1. HgKAs [P63/mmc]: HSE06 computed SOC-corrected band gap 0.13 eV; vs experiment: band gap = 0.14 eV (single crystal, thermal activation fit of resistivity)
2. InPb2KBr6 [R3]: r2SCAN+rVV10 shifted to the HSE06 gap refractive index for 589 nm light polarised normal to the c axis 2.24, c-axis refractive index at 589 nm 2.18